Computed values

rhombohedral Co2PtNi2 in R3m by EAM (force field) => cell volume per atom 11.8 Å³ per atom
orthorhombic Hf3CN2(001) surface in Immm, 19.3 Å thick by DFT (LDA) => work function φ 2.75 eV
face-centered cubic La(001) surface, 10.3 Å thick by RPBE => calculated band gap Eg 0.00 eV; vs lab value: bulk La (fcc, Fm-3m): band gap = 0 eV (a metal, no gap)
Hf2Nb4B2C3 in C2 by DFT-PBE => average bond length from C to its 6 closest atoms 2.262 Å, average bond length from B to its 6 closest atoms 2.294 Å
demicheleite-(I) (BiSI), (010) surface plane, 8.3 Å thick by DFT-PBEsol => calculated lowest direct band-gap energy E_dir 1.963 eV; vs lab value: bulk BiSI (Pnma): smallest direct gap = 1.63 eV (room-temperature photoluminescence peak)
BiSbSeTe2, I_Te center (site 2 of 4) in a sheet, 1 out of 8 by PBE+D3(BJ) (remark: doubtful) => work function φ 4.09 eV
monoclinic Hf2Zr2AuCu(100) surface in C2/m, 11.2 Å thick by DFT-PBEsol => surface formation energy 2.53 J/m2
orthorhombic Mn2CoNiP2(100) surface in Pmn21, 3.4 Å thick by DFT-PBEsol => work function φ 4.66 eV
cubic PdAl2(111) surface in Fm-3m, 13.7 Å thick by DFT-PBE => surface formation energy 1.10 J/m2
monoclinic Ni5Ag2(100) surface in C2/m, 15.3 Å thick by EAM (force field) => surface formation energy 1.51 J/m2
monoclinic ordered Ge1.5Si1.5N4 in Cc, Al_Ge center (site 3 of 3), 1 out of 6 by DFT-PBE => calculated max. energy gap near EF 3.165 eV, calculated E_LUMO − E_HOMO 0.000 eV
wurtzite BeO(11-20) surface in P63mc, 10.8 Å thick by DFT-PBE => surface formation energy 1.93 J/m2
damiaoite (PtIn2), neutral Pt_In center, 24-atom supercell by DFT-PBEsol => mean radial displacement of the defect's first coordination shell (positive outward) -0.013 Å, max. displacement of host atoms 0.068 Å
WTiC2, (11-20) film, about 8 Å thick ({110} on the underlying cubic axes), with Hf for the outermost Ti by DFT-PBEsol => average nearest-neighbor distance 2.086 Å, thickness excluding van der Waals radii 6.281 Å, shortest interatomic distance between a substituted site and the remainder of the film 2.159 Å
tolbachite (CuCl2), two-dimensional structure, 3-layer stack by PBE0 => maximum local spin moment 0.656 Bohr magnetons
trigonal WMoSSe3 in P3m1, Ta_W center (next to 3 S and 3 Se), 1 out of 6 by PBE+D3(BJ) => lattice parameter a 3.261 Å, unit cell dimension c 25.07 Å, average of the 6 shortest interatomic distances from the doping site 2.508 Å, relative change in volume per atom 0.383 %
trigonal SnPtSe4 in P-3m1, Bi_Sn center, 1 out of 4 by DFT-r2SCAN (remark: doubtful: it includes the strain energy of another functional's geometry) => substitutional energy 0.92 eV
GeBi2Te4 in R-3m, neutral Bi-on-Te antisite (3-fold site), 28-atom cell by rVV10 => mean radial displacement of the defect's first coordination shell (positive outward) -0.107 Å, max. displacement of host atoms 0.127 Å
diamond-cubic Ge in Fd-3m by DFT-r2SCAN => G_VRH 54.63 GPa, isotropic Young's modulus in the Voigt–Reuss–Hill (VRH) scheme 130.6 GPa, elastic stiffness constant C11 126.5 GPa, elastic stiffness constant C12 44.05 GPa, elastic stiffness constant C44 65.98 GPa, Poisson's ratio (Voigt–Reuss–Hill average) 0.196; vs lab value: shear modulus = 52 GPa (diamond cubic, 300 K, square root of c44(c11-c12)/2 from single-crystal constants), Young's modulus = 133 GPa (single crystal, 298 K, whisker, along its axis), C11 = 128.9 GPa (cubic, single crystal), C12 = 48.8 GPa (diamond structure, elastic wave velocity), C44 = 67 GPa (diamond, single crystal), Poisson's ratio = 0.28
trigonal GeSi2(11-20) surface in P3m1, 7.8 Å slab, dangling bonds saturated with H by DFT-PBE => VBM depth below vacuum 4.64 eV
orthorhombic LaAlO3 in Imma, neutral H_i center, 40-atom supercell, referenced to the pure elements by DFT-PBE => E_form 3.49 eV
tetragonal MnCoPdNi5 in P4/mmm by DFT-PBEsol => magnetic moment per atom 1.10 μB per atom
hexagonal Ti4HgPbC2(11-20) surface in P-6m2, 7.8 Å thick by DFT-PBE => work function φ 3.06 eV
zinc-blende BP(110) surface, 6.4 Å thick by DFT-PBEsol => average nearest-neighbor distance 1.908 Å, height difference between the highest and lowest nuclei in the film 5.075 Å, shortest interatomic contact 1.886 Å
trigonal AlBN2(11-20) surface in P3m1, 8.6 Å thick by PET-OMAD-S (machine-learned potential) => surface formation energy 0.99 J/m2
trigonal TaWMoN3 in P3m1, Hf_W center, 1 out of 4 by DFT-PBE => electronic density of states near the Fermi level (within about 0.4 eV) 0.385 states/eV per atom
rhombohedral Si3C(11-20) surface in R3m, 6.8 Å thick by DFT-PBE => work function φ 4.75 eV
anti-NiAs-type NbN(11-20) surface, 8.9 Å thick by DFT-PBE => electronic density of states near the Fermi level (within about 0.2 eV) 0.402 states/eV per atom
cubic BaMoO3, neutral V_Mo center, 35-atom supercell by DFT-r2SCAN => mean radial displacement of the defect's first coordination shell (positive outward) 0.215 Å, max. displacement of host atoms 0.215 Å
rhombohedral ordered Sc0.5In0.5N in R-3m by r2SCAN+D3(BJ) => Debye temperature (elastic) 623.8 K
In2Ga2Se3Te in Pm, sheet, 1 layer by PBE+D3(BJ) => average nearest-neighbor distance 2.547 Å, thickness excluding van der Waals radii 5.338 Å, lattice parameter a 3.952 Å, b 6.857 Å
hexagonal NaAuTe in P63/mmc by DFT-PBE => lattice parameter a 4.704 Å, unit cell dimension c 8.703 Å, crystal density 6.921 g/cc, average nearest-neighbor distance 2.970 Å, shortest interatomic contact 2.716 Å; vs lab value: a = 4.567, c = 8.483 Å (diffraction)